Within HSE06, HgZn2SeTe2 (Imm2, orthorhombic) is found to have an atomic volume of 29 A^3/atom. the V-Fe compound VFe3 (Pm-3m, cubic) (+1% uniaxial strain along [111]) was studied in SCAN (remark: doubtful), where its atomic volume equals 12 A^3/atom. Ga5P4As (R3m) was studied in PBEsol, where its atomic volume equals 21 A^3/atom. Mg2Zn2HfSnO8 (C2/m, monoclinic) was studied in SevenNet-l3i5 (machine-learned potential), where its atomic volume equals 12 A^3/atom. Within LDA, TiN (R3m) is found to have an atomic volume of 9 A^3/atom. When TiN (Fm-3m) is measured, the volume is 9.51 Å³/atom (diffraction). Within r²SCAN, the Ti-V-Ru compound TiV3Ru4 (Im-3m, cubic) is found to have an atomic volume of 14 A^3/atom. Ti5Si (titanium silicide) (R32, rhombohedral) was studied in OFR2, where its atomic volume equals 16 A^3/atom. Within PBEsol, AgHg2BSe4 (I-4, tetragonal) (+0.8% biaxial strain in the (001) plane) is found to have an atomic volume of 24 A^3/atom. SrMg2P2 (strontium magnesium phosphide) (P-3m1, trigonal) (+2.4% uniaxial strain along [0001]) was studied in LDA, where its atomic volume equals 23 A^3/atom. Zr3NbC2N2 (P-6m2) was studied in r²SCAN, where its atomic volume equals 12 A^3/atom. YGa3N4 (R3m) was studied in PET-OMat-S (machine-learned potential), where its atomic volume equals 13 A^3/atom. Within LDA, InGa5Sb6 (R3) is found to have an atomic volume of 29 A^3/atom. MgZn2O3 (magnesium zinc oxide) (I4/mmm, tetragonal) (+0.8% biaxial strain in the (001) plane) was studied in MS-B86bl, where its atomic volume equals 10 A^3/atom. Within PBEsol, Pt3AuZn2 (P4/mmm) is found to have an atomic volume of 15 A^3/atom. V2TaMoSi4 (Pmm2) was studied in PBEsol, where its atomic volume equals 14 A^3/atom. Within HSE06, Hf2WAu (Cmmm) is found to have an atomic volume of 19 A^3/atom. LaLuCu2O4 (lanthanum lutetium copper oxide) (P-3m1, trigonal) was studied in mBEEF, where its atomic volume equals 16 A^3/atom. ordered Sr0.5Ca0.5RuSi0.25Ge0.75 (I4mm, tetragonal) (+1.6% biaxial strain in the (001) plane) was studied in HSE06, where its atomic volume equals 22 A^3/atom. FeCr2S4 (iron chromium sulfide) (C2/m, monoclinic) was studied in PBEsol, where its atomic volume equals 13 A^3/atom. As measured, FeCr2S4 (Fd-3m) has a volume of 17.85 Å³/atom (diffraction). the Hf-Ta-Pd compound HfTaPd10 (C2/m, monoclinic) was studied in PET-OMat-S (machine-learned potential), where its atomic volume equals 16 A^3/atom. Within LDA, L12 Ti3Al (Pm-3m, cubic) is found to have an atomic volume of 15 A^3/atom. Measurements on Ti3Al (P63/mmc) find a volume of 16.72 Å³/atom (300 K, diffraction). ordered Mg0.25Zn0.75Te0.25S0.5Se0.25 (Amm2, orthorhombic) was studied in SevenNet-l3i5 (machine-learned potential), where its atomic volume equals 24 A^3/atom. ordered In0.2Ga0.8P (R3m, rhombohedral) was studied in PET-MAD-S 1.6+D3(BJ) (machine-learned potential), where its atomic volume equals 21 A^3/atom. Within r2SCAN-L, ordered AlP0.6As0.4 (R3m, rhombohedral) (+2.4% biaxial strain in the (0001) plane) is found to have an atomic volume of 22 A^3/atom. Within r²SCAN, ordered In0.4Al0.6As0.6Sb0.4 (Imm2, orthorhombic) is found to have an atomic volume of 27 A^3/atom. ordered IrSi1.5Ge0.5 (Pm, monoclinic) was studied in HSE12s, where its atomic volume equals 16 A^3/atom. Co3Ag2Ni3 (P3m1) was studied in HSE06, where its atomic volume equals 13 A^3/atom. ordered Ba0.5Ca0.5InAlTe4 (P422, tetragonal) was studied in rev-vdW-DF2, where its atomic volume equals 35 A^3/atom. KCoSe2 (potassium cobalt selenide) (R3m, rhombohedral) was studied in r²SCAN, where its atomic volume equals 21 A^3/atom. HfSi5C6 (R3) (+3% biaxial strain in the (0001) plane) was studied in GFN1-xTB (tight binding), where its atomic volume equals 13 A^3/atom. AuCu2Al (Pmmm) was studied in PBEsol, where its atomic volume equals 14 A^3/atom. Within PBEsol, NaAg2ScCl6 (sodium silver scandium chloride) (R-3, rhombohedral) (+2% uniaxial strain along [1-100]) is found to have an atomic volume of 23 A^3/atom.